cubic gallium monophosphide, (110) face, 15.4 Å film | PBE | ionization potential (IP): 5.29 eV [measured: ionisation energy 5.98 eV (single crystal, (110) face, 1x1 surface)]
Ge3C, slab model of the (11-20) surface, about 7 Å thick | PBEsol | ionization potential (IP): 4.52 eV
orthorhombic CsCNO (No. 62), (100) face, 11.7 Å film | PBE | ionization potential (IP): 5.80 eV
hafnium(IV) selenide (HfSe2), two-dimensional (2D) nanosheet | HSE06+D3(BJ)-ATM | ionization potential (IP): 5.96 eV
guanajuatite (dibismuth triselenide), (001) face, 5.7 Å film | vdW-DF2 | ionization potential (IP): 5.35 eV
rhombohedral ScTlSe2 (No. 166), (11-20) face, 5.9 Å film | LAK | ionization potential (IP): 4.61 eV
monoclinic RbAuI3 (No. 12), (010) face, 11.8 Å film | SCAN | ionization potential (IP): 6.16 eV
cubic stannic sulfide (SnS2) (No. 227), (001) face, 5.3 Å film | PBE | ionization potential (IP): 5.94 eV [measured: SnS2 (2H polytype, hexagonal layered, P-3m1): ionisation energy 6.44 eV (single crystal, (001) face, 300 K, XPS valence band and secondary electron cut-off)]
trigonal germanium disulphide (GeS2) (No. 154), (0001) face, 9.2 Å film | r²SCAN | ionization potential (IP): 6.89 eV
rhombohedral CdZnTe2 (No. 160), (11-20) face, 4.4 Å film | PBE0@PBE | ionization potential (IP): 6.23 eV
tetragonal strontium acetylide, (110) face, 11.6 Å film | r²SCAN | ionization potential (IP): 4.84 eV
Sn2S3Se (Pmc21), sheet, 2 layers | PBE+D3(BJ) (remark: doubtful) | ionization potential (IP): 6.44 eV
rhombohedral InGaTe2 (No. 166), (11-20) face, 4.2 Å film | PBEsol | ionization potential (IP): 5.19 eV
tetragonal silicon(IV) oxide (SiO2) (No. 141), (100) face, 7.1 Å film | PBE0@PBE | ionization potential (IP): 9.00 eV [measured: SiO2 (amorphous): ionisation energy 9.4 eV]
monoclinic CdZnCl4 (No. 10), two-dimensional (2D) nanosheet, 3 layers | PBE+D3(BJ) | ionization potential (IP): 7.82 eV
tetragonal PbRuO4 (No. 113), (100) face, 4.7 Å film | PBEsol | ionization potential (IP): 5.43 eV
beta-Ge3N4 (P63/m), (0001) surface, 4.6 Å film | PBE0@PBE | ionization potential (IP): 7.30 eV
rhombohedral InGaNAs (No. 160), (11-20) face, 3.8 Å film | WC | ionization potential (IP): 5.32 eV
monoclinic Pt2SSe3 (No. 8), (010) face, 3.7 Å film | PBEsol | ionization potential (IP): 5.04 eV
chalcopyrite magnesium silicon nitride (No. 122), (110) face, 6.5 Å film | PBE | ionization potential (IP): 5.21 eV
monoclinic BiSbTe3 (No. 10), two-dimensional (2D) nanosheet, 1 layer | r²SCAN+D4 | ionization potential (IP): 5.24 eV
trigonal GaAl2As3 (No. 156), (11-20) face, 6.0 Å film | r²SCAN | ionization potential (IP): 5.53 eV
trigonal In2GaP3 (No. 156), (11-20) face, 10.1 Å film | optB88-vdW | ionization potential (IP): 5.23 eV
Al4PAsSb2 (Cm), (010) surface, 8.3 Å film | LDA | ionization potential (IP): 5.18 eV